With GGA-PBEsol, we obtain for Ru₂NiAl₃ (#123) a volume per atom of 12.8 Å3/atom.
With PET-MAD-S 1.6 (machine-learned potential), we obtain for CdLaYAl (#216) a volume per atom of 26.9 Å3/atom.
Calculations on beta-yttrium pyrosilicate with PET-MAD-S 1.6 (machine-learned potential) yield a volume per atom of 13.0 Å3/atom. In experiments on it, the volume is 12.92 Å³/atom (280 K, diffraction).
With r²SCAN+D3(BJ), we obtain for BiSbSeTe₂ (#10) (+1.5% uniaxial strain along [010]) a volume per atom of 32.2 Å3/atom.
Calculations on aluminum antimonide (-1% uniaxial strain along [111]) with DFT-LDA yield a volume per atom of 28.3 Å3/atom. Experimentally, unstrained AlSb (F-43m) has a volume of 28.86 Å³/atom (diffraction).
Calculations on PtNi₅ (#187) (+0.75% biaxial strain in the (0001) plane) with HSE (remark: doubtful) yield a volume per atom of 12.6 Å3/atom.
With r²SCAN+D3(BJ), we obtain for ZrSeS₄ (#10) a volume per atom of 22.1 Å3/atom.
Calculations on MgCaTe₂ (#123) with vdW-DF3-opt1 yield a volume per atom of 28.7 Å3/atom.
With r²SCAN+SOC, we obtain for HfZrAg (#107) a volume per atom of 20.9 Å3/atom.
With MACE-MPA-0 (machine-learned potential), we obtain for FePtNi (#107) a volume per atom of 13.0 Å3/atom.
Calculations on vanadium monosulfide (#8) with HSE12s (remark: doubtful: a missing or small moment may come from starting with too little spin, or none) yield a volume per atom of 13.4 Å3/atom. Experimentally, VS (P63/mmc) has a volume of 14.21 Å³/atom (diffraction).
Calculations on HfZrZnIn (I4/mmm) with GGA-PBEsol yield a volume per atom of 19.3 Å3/atom.
With PET-MAD-S 1.6+D3(BJ) (machine-learned potential), we obtain for cubic double perovskite strontium aluminum niobate a volume per atom of 11.7 Å3/atom.
Calculations on Ga2Al2P3As (P3m1) with PET-OMat-S (machine-learned potential) yield a volume per atom of 21.5 Å3/atom.
With rev-vdW-DF2, we obtain for r-BN (R3m) (at 4.5 GPa) a volume per atom of 8.1 Å3/atom. Experimentally, BN (F-43m) at ambient pressure has a volume of 5.91 Å³/atom (diffraction).
With optB88-vdW, we obtain for MoIr₂ (#63) a volume per atom of 14.9 Å3/atom.
Calculations on Cu₂InAlSe₄ (#82) with HISS yield a volume per atom of 23.1 Å3/atom.
With AM05, we obtain for Cu2HgSnTe4 (I-42m) a volume per atom of 29.8 Å3/atom.
Calculations on K₄CdAs₂ (#166) with DFT-LDA yield a volume per atom of 35.2 Å3/atom. In the lab, it shows a volume of 38.42 Å³/atom (diffraction).
Calculations on Pd₄Al₇In (#215) with GGA-PBEsol yield a volume per atom of 17.6 Å3/atom.
With SevenNet-l3i5 (machine-learned potential), we obtain for InTaSe4 (P2/c) a volume per atom of 25.6 Å3/atom.
Calculations on Mn₂Ni₃Ag (#123) with MS1 yield a volume per atom of 12.7 Å3/atom.
Calculations on monoclinic calcium carbide-III with PET-MAD-S 1.6+D3(BJ) (machine-learned potential) yield a volume per atom of 16.2 Å3/atom. Measurements on CaC2 (P-1) find a volume of 16.32 Å³/atom (diffraction).
Calculations on Ba2Nb2O7 (C2/m) with DFT-LDA yield a volume per atom of 19.4 Å3/atom.
Calculations on cesium ozonide (#4) with r²SCAN yield a volume per atom of 19.7 Å3/atom.
With HSE, we obtain for KCuS (Cmcm) a volume per atom of 22.0 Å3/atom.
Calculations on Ba₂OsH₆ (#225) with MS1 yield a volume per atom of 14.5 Å3/atom.
Calculations on CsLiZrF₆ (#149) with MS-PBEl yield a volume per atom of 19.9 Å3/atom.
Calculations on LaPbO (P4/nmm) with r²SCAN+rVV10 yield a volume per atom of 23.9 Å3/atom.
With r²SCAN, we obtain for perovskite LiNiH₃ a volume per atom of 6.7 Å3/atom.
Calculations on L21 NbNi₂Sn with GGA-PBEsol yield a volume per atom of 14.3 Å3/atom. Measurements on it find a volume of 14.74 Å³/atom (diffraction).
With DFT-LDA, we obtain for CdHg₂ZnTe₄ (#38) a volume per atom of 32.1 Å3/atom.